{"compound": "Ru2PtAgAl4", "space_group": "R-3m, no. 166", "method": "PBE", "electronic density of states near the Fermi level (within about 0.2 eV) [states/eV per atom]": 0.594}
{"compound": "Ga4N3As", "space_group": "Pmm2, no. 25", "method": "LDA", "calculated density [g/cm3]": 6.192, "average nearest-neighbour interatomic distance [Å]": 2.009, "lattice constant a [Å]": 3.298, "lattice parameter b [Å]": 6.826, "unit-cell parameter c [Å]": 4.716, "N-site bond length averaged over the 4 nearest neighbours [Å]": 1.975}
{"compound": "ordered Cd0.5Zn0.5O", "space_group": "P-4m2, no. 115", "system": "+0.5% equibiaxial strain in (100)", "method": "r2SCAN", "calculated Eg [eV]": 0.36}
{"compound": "PbO", "system": "atomically thin sheet", "method": "r2SCAN", "calculated Eg [eV]": 3.11}
{"compound": "LiFeSb", "space_group": "P4/nmm, no. 129", "method": "SevenNet-0 (machine-learned potential)", "remark": "without LO-TO splitting", "maximum zone-center phonon frequency (no LO-TO splitting) [cm-1]": 412}
{"compound": "FeNiTi2O6", "space_group": "R3, no. 146", "system": "+2% equibiaxial strain in (0001)", "method": "PBE", "out-of-plane strain normal to (0001) [%]": -1.859}
{"compound": "InGe2SbS5", "system": "atomically thin sheet, biaxial strain ε∥ = +3.6%", "method": "HSE06@PBE", "calculated Eg^dir [eV]": 1.207}
{"compound": "CuV2O6", "space_group": "P-1, no. 2", "system": "+0.75% equibiaxial strain in (010)", "method": "PBEsol", "magnetic moment [μ_B/atom]": 0.11}
{"compound": "Ga3AlIn2N6", "space_group": "P31m, no. 157", "method": "PBE0", "calculated Eg [eV]": 3.12}
{"compound": "YIn2Ga9N12", "space_group": "P1, no. 1", "system": "+1.5% equibiaxial strain in (010)", "method": "PBE", "remark": "doubtful", "harmonic mean of the directional hole effective masses [m_0]": 0.385}
{"compound": "Na2InSn", "space_group": "F-43m", "method": "PBEsol+D3(BJ)", "E_f [eV atom⁻¹]": -0.18}
{"compound": "MgZnSi2O6", "space_group": "Pmc2_1, no. 26", "method": "PBE", "E_f [eV atom⁻¹]": -2.31}
{"compound": "Li3Cd", "space_group": "Fm-3m", "method": "PBE", "minimum optical phonon frequency ω_min at the Γ point (imaginary modes negative) [cm-1]": 172.6}
{"compound": "WV3Se6Te2", "space_group": "P3m1, no. 156", "method": "PBE", "electronic density of states near the Fermi level (within about 0.4 eV) [states/eV per atom]": 0.365, "spin polarization near the Fermi level [%]": -24.54, "maximum site-projected spin moment [Bohr magnetons]": 1.300}
{"compound": "ordered Sn0.75Ge0.25O2", "space_group": "I-42m, no. 121", "system": "under an applied pressure of 15 GPa", "method": "SevenNet-l3i5 (machine-learned potential)", "cell volume per atom [Å³/atom]": 10.4}
{"compound": "BaZrTe6", "space_group": "Amm2, no. 38", "system": "+0.75% equibiaxial strain in (001)", "method": "PBE+D3(BJ)", "cell volume per atom [Å³/atom]": 30.5}
{"compound": "YCr2SbO6", "space_group": "C2/c, no. 15", "method": "r2SCAN", "magnetic moment [μ_B/atom]": 0.00}
{"compound": "GeSc2S4", "space_group": "I-4m2, no. 119", "method": "PBE", "cell volume per atom [Å³/atom]": 20.8}
{"compound": "Ti3VO6", "space_group": "Pm, no. 6", "method": "PBEsol", "lattice constant a [Å]": 4.862, "lattice parameter b [Å]": 2.903, "unit-cell parameter c [Å]": 7.629, "calculated density [g/cm3]": 4.628, "average nearest-neighbour interatomic distance [Å]": 1.973, "angle between the a and c axes of the conventional cell [deg]": 104.6}
{"compound": "zinc-blende BAs", "method": "r2SCAN+D3(BJ)", "calculated Eg [eV]": 1.37, "measured": "band gap = 1.83 eV (zincblende, single crystal, UV-Vis transmission)"}
{"compound": "AgInSn2", "space_group": "P-6m2, no. 187", "system": "uniaxial ε_[11-20] = -3%, ε⊥ = 0", "method": "PBEsol", "tension-positive uniaxial stress [GPa]": -2.131}
{"compound": "Sc2YAl3N6", "space_group": "C2/m", "method": "LAK", "harmonic mean of the directional hole effective masses [m_0]": 0.359}
{"compound": "Co4S5F3", "space_group": "Imm2", "method": "PBEsol", "magnetic moment [μ_B/atom]": 0.44}
{"compound": "rock-salt SrTe", "space_group": "Fm-3m, no. 225", "system": "+3% equibiaxial strain in (001)", "method": "WC", "harmonic mean of the directional hole effective masses [m_0]": 0.342}